Computed values

compound, space group, case, method, remark, result, experiment
Ni3PtSb8, P2/m, -, r2SCAN, -, total magnetic moment per atom 0.00 μ_B/atom, -
AlCo8Zr3 (10-11), #160, -, r2SCAN, -, γ_surf 2.27 J/m^2, -
RuSe32Te7 (011), #1, -, r2SCAN+rVV10, -, γ_surf 0.22 J/m^2, -
Ba2CoO6Te, #12, -, "r2SCAN+U (on a learned potential's structures, which DFT didn't relax again where its forces were small, with any size correction from that potential's own relaxations)", -, copper interstitial migration energy along the most favorable pathway 0.82 eV, -
β-MoB, Cmcm, -, r2SCAN, -, ρ 8.60 g/cc; decomposition energy (negative if stable) 12 meV per atom; cohesive energy per atom 6.41 eV/atom; N(E_F) 0.43 per eV per atom, density = 8.4 g/cm³ (β)
Ba5Ga4Se10, #5, -, r2SCAN, -, B_0 30 GPa, -
α-PbO2-type O2Sn, -, -, "r2SCAN for the defects, against the other code's G0W0 band edges", -, p-type pinning energy E_pin(p) − E_VBM(G₀W₀) 1.43 eV; n-type dopability limit E_C − E_F (E_C from one-shot GW) -2.43 eV, -
Ag2HgSnTe4, #121, -, HSE06+D3, -, theoretical electronic band gap 0.38 eV, -
Au2Bi2Cs, #12, V(Bi)⁰, r2SCAN+rVV10, -, vacancy-induced Δμ_tot 0.00 Bohr magnetons, -
F3MgTl, #194, -, r2SCAN, -, E_form -3.07 eV/atom, -
Mn3Co4Ge, Im-3m, -, r2SCAN, -, B_0 208 GPa, -
O2Ti-II (111), -, -, r2SCAN+rVV10, -, ionization potential 7.55 eV, "O2Ti (anatase, I41/amd): ionisation energy = 7.3 eV (valence band maximum relative to vacuum)"
petzite (Ag3AuTe2), -, -, r2SCAN, -, mean atomic volume 23.9 A^3/atom, volume = 23.30 Å³/atom (diffraction)
BMoNNb, #63, -, r2SCAN, -, ρ 8.44 g/cc; cohesive energy per atom 6.67 eV/atom; N(E_F) 0.284 per eV per atom, -
CaPt3Cu2, P6/mmm, -, r2SCAN, -, ρ 12.32 g/cc; decomposition energy (negative if stable) 34 meV per atom; cohesive energy per atom 5.05 eV/atom; N(E_F) 0.46 per eV per atom, -
BrCrTe, #59, -, r2SCAN+rVV10, -, energy barrier for interlayer sliding 6.23 meV/Å^2, -
Cs24LaO24Pr7 (010), #8, -, r2SCAN, perhaps lowered by a distortion, γ_surf 0.25 J/m^2, -
CoCu3La4, #6, -, r2SCAN+rVV10, -, average energy of a set of vacancies 1.30 eV, -
CoMoC2O4N2H8, #14, -, r2SCAN, -, shear elastic modulus 9 GPa; Young's modulus 23 GPa, -
ordered Mg0.5Zn0.5Se, #31, -, HSE06, -, theoretical minimum vertical gap between the valence and conduction bands 2.98 eV; bandgap calculated with spin–orbit coupling (SOC) 2.86 eV, -
Sc7In8TiSe16, C2/m, -, HSEsol, -, E_form -1.29 eV/atom, -
CoNiSi4, #166, -, r2SCAN, -, ρ 5.04 g/cc; decomposition energy (negative if stable) -26 meV per atom; cohesive energy per atom 5.09 eV/atom; N(E_F) 0.17 per eV per atom, -
As8In7PtS32, #5, -, r2SCAN+rVV10, -, ρ 3.62 g/cc; decomposition energy (negative if stable) 121 meV per atom; cohesive energy per atom 3.33 eV/atom, -
AlSiCN, P3m1, (11-20) surface, "HSE06, as a correction to r2SCAN+rVV10", -, ionization potential from the HSE06 hybrid functional 6.20 eV; electron affinity χ of the lowest-energy surface calculated with HSE06 1.77 eV, -
Mg13Ag3, P-6m2, (111) surface, r2SCAN, -, γ_surf 0.79 J/m^2, -
AgCd2GaTe4, #82, -, r2SCAN+rVV10, -, total magnetic moment per atom 0.00 μ_B/atom, -
Er2Mg3Ru, #123, -, r2SCAN+rVV10, -, ρ 6.17 g/cc; decomposition energy (negative if stable) -4 meV per atom; N(E_F) 0.41 per eV per atom, -
As4Ga2Sr3, #15, -, r2SCAN+rVV10, -, particle elongation (Gibbs–Wulff construction) 1.12; flatness of the Wulff construction 1.085; proportion of the equilibrium particle surface occupied by the dominant facet type 27 %; area-weighted mean surface energy from the Wulff construction 0.69 J/m^2; energy of formation of a 5 nm nanocrystal -0.910 eV/atom; equilibrium morphology sphericity 0.92, -
Hf3LiN4, #221, -, r2SCAN, -, total magnetic moment per atom 0.00 μ_B/atom, -
MgPt2Ti, #225, -, "r2SCAN, harmonic", -, "r2SCAN wavenumber of the lowest Γ-point optical phonon (negative when imaginary) 63 cm-1; ω_max(Γ) (r2SCAN, no LO-TO splitting) 304 cm-1; r2SCAN frequency of the softest cell-doubling mode (imaginary shown as negative) 35 cm-1; largest imaginary phonon frequency (r2SCAN, given as negative, 0 if none) -42 cm-1; highest r2SCAN phonon frequency 329 cm-1", -
Mn2Nd, #40, -, r2SCAN, 4f moments left out, total magnetic moment per atom 0.02 μ_B/atom, -
Bi31RuO32Se16, P4mm, -, r2SCAN, -, largest local moment 3.09 Bohr magnetons; net magnetization 0.00 T; ferromagnetic stabilization energy relative to the lowest competing magnetic order -6 meV per magnetic atom, -